Calculated properties

TlFeS2 (space group C2/m) was studied in r2SCAN meta-GGA, where its C46 equals 5.9 GPa.
monoclinic intermetallic BaRuGa₃ (space group Cm) was studied in r2SCAN meta-GGA, where its D(EF) equals 0.13 per eV per atom.
Within r2SCAN+rVV10, C15H12N10O2 (space group P-1) is found to have a cell volume per atom of 9.7 Å3/atom.
monoclinic intermetallic Pd₄AuBi (space group C2/m) was studied in r2SCAN meta-GGA, where its Drude plasma frequency equals 4.98 eV, its vF,rms equals 6.34 ×10⁵ m/s, its electrical resistivity times electron MFP equals 13.4 ×10⁻¹⁶ Ω m², its ωp,min equals 4.21 eV, its maximum Drude plasma frequency equals 5.68 eV and its product of resistivity and electron mean free path along the most favourable axis equals 10.6 ×10⁻¹⁶ Ω m².
Within r2SCAN+rVV10, CsBiP2S6 (space group P21) is found to have a C46 of 1.6 GPa.
Within r2SCAN meta-GGA, orthorhombic intermetallic Y₂Co₂Zn (space group Immm) is found to have a shortest Co–Co bond length of 2.37 angstrom, a minimum Co–Zn interatomic distance of 2.52 angstrom and a minimum Y–Co interatomic distance of 2.95 angstrom.
MoMn2GaN (space group P4/mmm) was studied in r2SCAN meta-GGA, where its incompressibility equals 161 GPa.
Within r2SCAN+U, C-type chromium metaphosphate (space group Cc) is found to have a cell volume per atom of 11.9 Å3/atom. Experimentally, it has a volume of 11.86 Å³/atom (293 K, diffraction).
vacancy-ordered double perovskite Cs2PtCl6 (space group Fm-3m) was studied in HSE06 hybrid DFT, where its theoretical minimum direct band gap equals 3.31 eV, its theoretical E_gap with SO coupling equals 3.17 eV and its theoretical lowest direct energy gap with spin–orbit effects equals 3.17 eV. Experimentally, it has an optical gap of 2.16 eV (powder).
orthorhombic yttrium gold tin selenide (YAuSnSe₃) (space group Pnma) was studied in r2SCAN+rVV10, where its average atomic basin volume of yttrium from Bader analysis equals 15.9 Å^3, its average atomic basin volume of gold from Bader analysis equals 24.6 Å^3, its average atomic basin volume of tin from Bader analysis equals 23.9 Å^3 and its average atomic basin volume of selenium from Bader analysis equals 30.8 Å^3.
Within r2SCAN meta-GGA, tetragonal scandium magnesium hafnium nitride (ScMgHf₂N) (space group P4/mmm) is found to have a formation energy of -0.77 eV atom⁻¹.
tetragonal intermetallic Ni₂IrAu (space group P4/mmm) was studied in r2SCAN meta-GGA, where its average atomic basin volume of nickel from Bader analysis equals 10.2 Å^3, its average atomic basin volume of iridium from Bader analysis equals 15.8 Å^3 and its average atomic basin volume of gold from Bader analysis equals 17.0 Å^3.
Within r2SCAN meta-GGA, tetragonal YbPd₂SiP (space group I4mm) is found to have a mean net atomic charge of Yb from Bader analysis of 1.51 e, a mean net atomic charge of Pd from Bader analysis of -0.53 e, a mean net atomic charge of Si from Bader analysis of 0.71 e and a mean net atomic charge of P from Bader analysis of -1.16 e.
wurtzite lithium bromide (space group P6₃mc) was studied in r2SCAN meta-GGA, where its energy above the convex hull equals 0.0 meV atom⁻¹, its crystal binding energy relative to isolated atoms equals 3.20 eV atom⁻¹ and its crystallographic density Dx equals 2.88 g/cm³. When LiBr (Fm-3m) is measured, the cohesive energy is 622.48 kJ/mol (298.15 K, atomisation enthalpy at 298 K). When LiBr (rock salt, Fm-3m) is measured, the density is 3.47 g/cm³ (295 K, X-ray density).
monoclinic sodium yttrium actinium telluride (Na₃Y₂AcTe₆) (space group C2/m) was studied in r2SCAN+rVV10, where its mean net atomic charge of Na from Bader analysis equals 0.86 e, its mean net atomic charge of Y from Bader analysis equals 1.89 e, its mean net atomic charge of Ac from Bader analysis equals 1.90 e and its mean net atomic charge of Te from Bader analysis equals -1.37 e.
Within r2SCAN meta-GGA, orthorhombic zirconium gallium carbide (Zr₄GaC₂) (space group Cmcm) is found to have a modulus of elasticity in shear of 103 GPa, a modulus of elasticity in tension of 254 GPa, a negative ratio of transverse to axial strain of 0.23, a crystallographic density Dx of 6.60 g/cm³, a B of 159 GPa and a universal anisotropy index A^U of 0.23.
orthorhombic intermetallic Hf₇Zr₃ (space group Immm) was studied in r2SCAN meta-GGA, where its mean net atomic charge of Hf from Bader analysis equals -0.06 e and its mean net atomic charge of Zr from Bader analysis equals 0.13 e.
hexagonal rubidium nickel hydride (RbNiH₃) (space group P6₃/mmc) was studied in r2SCAN meta-GGA, where its in-plane (ab) electron effective mass equals 3.4 m_e and its me* along c equals 0.33 m_e.
Within r2SCAN meta-GGA, monoclinic niobium vanadium selenide (NbV₂Se₄) (space group C2/m) is found to have a magnetization M of 0.00 Bohr magnetons per atom.
Within r2SCAN+rVV10, orthorhombic intermetallic La₂InBi₅ (space group Cmmm) is found to have a formation energy of -0.63 eV atom⁻¹.
monoclinic MgNiP₄O₁₂ (space group C2/c) was studied in r2SCAN+U, where its number of electrons in occupied 3d states per Ni atom equals 8.2, its centroid of the occupied Ni 3d PDOS (E_VBM = 0) equals -1.82 eV, its number of electrons in occupied 3p states per P atom equals 1.1, its centroid of the occupied P 3p PDOS (E_VBM = 0) equals -5.98 eV, its number of electrons in occupied 2p states per O atom equals 5.1 and its centroid of the occupied O 2p PDOS (E_VBM = 0) equals -3.15 eV.
Within r2SCAN+U, cubic titanium vanadium oxide (TiV₂O₄) (space group Fd3̄m) is found to have an effective mass of electrons of 4.80 m_e.
Within r2SCAN meta-GGA, tetragonal intermetallic Mn₂NiPd₉ (space group P4/mmm) is found to have a formation energy of -0.23 eV atom⁻¹.
Within r2SCAN meta-GGA, monoclinic scandium iron carbide (ScFeC) (space group C2/m) is found to have a maximum ρλ over the transport axes of 46.6 ×10⁻¹⁶ Ω m².